Computed values

Calculations on the (201̄) facet of Au1 B1 Pd4 (C2/c, monoclinic) with RPBE yield a RPBE molecular adsorption energy of H₂S of -0.26 eV.
Calculations on Ca2HgZn2Se5 (I-4m2) with r2SCAN+rVV10 yield a calculated E_gap of 1.33 eV.
With r2SCAN, we obtain for Ga2 Hf1 (I4₁/amd, tetragonal) a rigidity modulus of 72 GPa and an elastic modulus of 178 GPa.
Calculations on Pd5 Se4 (P2₁/c, monoclinic) with r2SCAN yield a compression modulus of 110 GPa.
With r2SCAN, we obtain for C3 Ti2 W2 (C2/m, monoclinic) a rigidity modulus of 166 GPa and an elastic modulus of 410 GPa.
With r2SCAN+U (on a learned potential's structures, which DFT didn't relax again where its forces were small, with any size correction from that potential's own relaxations), we obtain for cryolite-type Na₃CrF₆ (ion: F, by: vacancy, directions: 1) (remark: here with no correction for the supercell's size) a migration energy for vacancy-mediated F diffusion along the most favorable pathway of 0.40 eV.
With HSE06, we obtain for HgCdTeS (I212121) a calculated E_gap of 0.84 eV.
With r2SCAN, we obtain for Li1 Mg2 Zn1 (Fm3̄m, cubic) a formation energy of -0.14 eV atom⁻¹.
Calculations on As4 Be1 Si2 Zn1 (I4̄, tetragonal) with r2SCAN yield a formation energy of -0.28 eV atom⁻¹.
Calculations on the (100) facet of thiospinel CuCr₂S₄ with RPBE yield a RPBE adsorption energy of H of -0.25 eV, a RPBE-calculated adsorption energy E_ads for OH of 0.54 eV and a difference in adsorption energy (H minus OH) calculated with the RPBE functional of -0.79 eV.
With r2SCAN+rVV10, we obtain for the (110) facet of La16 Pd15 Sb32 Zn1 (I4̄2m, tetragonal) a surface energy of 1.06 J/m^2.
With r2SCAN, we obtain for Ag24 F8 S7 Se1 (R3, rhombohedral) a calculated density of 7.04 g/cm3, a ΔE vs. competing phases of -2 meV atom⁻¹ and a cohesive energy of the solid of 3.04 eV atom⁻¹.
Calculations on C2 V5 (C2/m, monoclinic) with r2SCAN yield a calculated density of 5.85 g/cm3, a ΔE vs. competing phases of 61 meV atom⁻¹, a cohesive energy of the solid of 5.94 eV atom⁻¹ and a Fermi-level density of states of 0.52 per eV per atom.
Calculations on the (112̄) facet of Ni7 Si3 (C2/m, monoclinic) (nonmagnetic calculation) with r2SCAN yield a surface energy of 1.91 J/m^2.
Calculations on Be1 Hg1 Te2 (I4̄2d, tetragonal) with evGW0 from r2SCAN yield a smallest direct gap from eigenvalue self-consistent GW0 of 2.09 eV.
With r2SCAN+U, we obtain for W3O8 (Pbam) a rigidity modulus of 91 GPa and an elastic modulus of 237 GPa.
With optB86b-vdW, we obtain for Nb1 Se1 Te1 (R3m, rhombohedral) a formation energy of -0.65 eV atom⁻¹.
Calculations on B2 Co3 Gd1 (P6/mmm, hexagonal) with r2SCAN yield a cell volume per atom of 10.9 Å^3/atom. Experiment gives it a volume of 11.15 Å³/atom (diffraction).
With r2SCAN, we obtain for InTe (P63/mmc) a cell volume per atom of 37.6 Å^3/atom. In the lab, InTe (Fm-3m) shows a volume of 29.22 Å³/atom (diffraction).
Calculations on the (100) surface of LiBeN (P21/c) (against: water) with HSE06, as a correction to r2SCAN+rVV10 yield a HSE06 ionization potential of 4.06 eV and an electron affinity χ calculated with HSE06 of 0.18 eV.
With r2SCAN with independent particles and HSE06's gap, we obtain for KYSiS4 (P21) (gap: HSE06, wavelength: 589, thickness: 500) a polarization anisotropy of the absorption onset of 0.16 eV, a linear absorption coefficient at a wavelength of 589 nm of 0.00 per μm, a photovoltaic efficiency limit for an absorber thickness of 500 nm of 0.0 %, an IPA optical dielectric constant of 4.49 and a V-number of 21.0.
With r2SCAN, we obtain for Al1 Au2 B1 O4 (I4̄, tetragonal) a formation energy of -1.51 eV atom⁻¹.
With r2SCAN+U, we obtain for O6 Sn1 Zr2 (C2/m, monoclinic) a compression modulus of 218 GPa.
With py-sc-fermi, on r2SCAN's energies with HSE06's band edges, we obtain for MgCdSeS (Pmn21) a log₁₀(p/cm⁻³) at room temperature of 12.7.
With RPBE, we obtain for the (311) facet of Cd1 O4 V2 (Fd3̄m, cubic) a RPBE adsorption energy of H of -0.36 eV, a RPBE adsorption energy of Cl of -1.97 eV and a DFT-RPBE ΔΔE_ads(H − Cl) of 1.61 eV.
With r2SCAN, we obtain for Ga1 Gd1 Mg1 (P6̄2m, hexagonal) (remark: the magnetic order is undecided) a net spin moment of 0.00 μB per atom.
Calculations on Nd4 O14 Sn1 Ti3 (R3̄m, rhombohedral) with r2SCAN yield a cell volume per atom of 12.8 Å^3/atom.
Calculations on Ag1 Al1 Cd2 S4 (I4̄2m, tetragonal) with r2SCAN yield a formation energy of -0.86 eV atom⁻¹.
Calculations on Ca1 Te1 (P6₃/mmc, hexagonal) with r2SCAN+rVV10 yield a net spin moment of 0.00 μB per atom.
Calculations on anhydrite (CaSO₄) with HSE06 yield a calculated min. direct gap of 8.63 eV.
With r2SCAN, we obtain for Cu1 Pd3 (R3̄m, rhombohedral) a calculated density of 11.19 g/cm3, a cohesive energy of the solid of 4.08 eV atom⁻¹ and a Fermi-level density of states of 0.975 per eV per atom.
Calculations on the (10-12) surface of HfZr2C3 (P-3m1) with LDA yield a surface energy of 2.01 J/m^2.